DFT results

| crystal | space group | system | method | remark | result | experiment |
|---|---|---|---|---|---|---|
| SrPtSb | P-6m2 | - | r2SCAN | - | electronic density of states near the Fermi level (within about 0.2 eV) 0.467 states/eV per atom; avg. Fermi velocity v_F 6.492 10⁵ m/s | - |
| NbFeCo3Cu3 | P-4m2 | - | WC | - | net magnetization 0.57 μ_B/atom | - |
| Ti2CN | P4/mmm | at p = 6 GPa | PBEsol | - | calculated VBM–CBM gap 0.00 eV | - |
| InAl3Sb4 | Pmm2 | - | r2SCAN | - | V/N 29.6 Å^3/atom | - |
| cubic perovskite strontium titanate | - | +2% [110] uniaxial strain, lateral dimensions fixed | HSEsol | - | calculated direct band gap 3.519 eV | unstrained SrTiO3 (perovskite, Pm-3m): smallest direct gap = 3.75 eV (ellipsometry) |
| Y3Sc4N7 | C2/m | C2/m order with 52% unlike pairs | r2SCAN | - | mass per unit volume 5.007 g/cm^3; mean distance to the closest neighbouring atom 2.270 Å; unit-cell parameter a 14.43 Å; b lattice parameter 3.318 Å; c 8.142 Å; cell angle beta (conventional cell) 112.1 ° | - |
| ScInN2 | Pmmn | - | PET-OMat-S (machine-learned potential) | - | K_0 177 GPa | - |
| In4Ga4P5As3 | P1 | - | LDA | - | V/N 23.4 Å^3/atom | - |
| NaLiNb2O6 | R3 | - | r2SCAN | - | m_h* (harmonic average over directions) 2.782 m_e | - |
| Al4TeSe2S | P3m1 | - | PBE+D3(BJ) | - | average electron effective mass 0.45 m_e | - |
| Pt | Fm-3m | at 3 GPa | revPBE | - | electronic density of states near the Fermi level (within about 0.2 eV) 1.789 states/eV per atom; avg. Fermi velocity v_F 4.303 10⁵ m/s | - |
| Au2SnTe3 | Imm2 | - | PET-MAD-S 1.6 (machine-learned potential) | - | lowest q = 0 optical phonon frequency ν_opt (minus sign if imaginary) 18.69 1/cm | - |
| Ba2HfZrO6 | Fm-3m | - | AM05 | - | calculated direct band gap 3.343 eV | - |
| Ta2VC3 | Immm | +1.2% biaxial strain in the (100) plane | rVV10 | - | calculated VBM–CBM gap 0.00 eV | - |
| ZrN (zirconium nitride) | Fm-3m | constrained to the TiN lattice | RPBE | - | c44 125.7 GPa | - |
| SrNbO2S | P4/mmm | - | MACE-MPA-0 (machine-learned potential) | - | V/N 16.7 Å^3/atom | - |
| Ga3AlNAs3 | Pm | - | GFN1-xTB (tight binding) | - | V/N 20.2 Å^3/atom | - |
| CsAuCuBr3 | Ama2 | - | WC | - | calculated direct band gap 0.887 eV | - |
| 1T-platinum ditelluride | - | - | LDA | - | lowest q = 0 optical phonon frequency ν_opt (minus sign if imaginary) 105.5 1/cm | - |
| TaSe2 | - | sheet | PBE | - | lowest q = 0 optical phonon frequency ν_opt (minus sign if imaginary) 130.5 1/cm | - |
| Ge2BiSb3Se8 | Cm | - | HSE06@PBE | doubtful: the step to a band edge, which was taken from another method's bands, may not hold here | calculated direct band gap 0.237 eV | - |
| Sn7Si | P-43m | - | GFN1-xTB (tight binding) | - | V/N 32.5 Å^3/atom | - |
| MgAl2ZrO6 | P4/mmm | - | SevenNet-0 (machine-learned potential) | - | V/N 9.8 Å^3/atom | - |
| BaSb2 | P21/m | - | PET-OMat-S (machine-learned potential) | - | formation energy per atom -0.71 eV atom⁻¹ | - |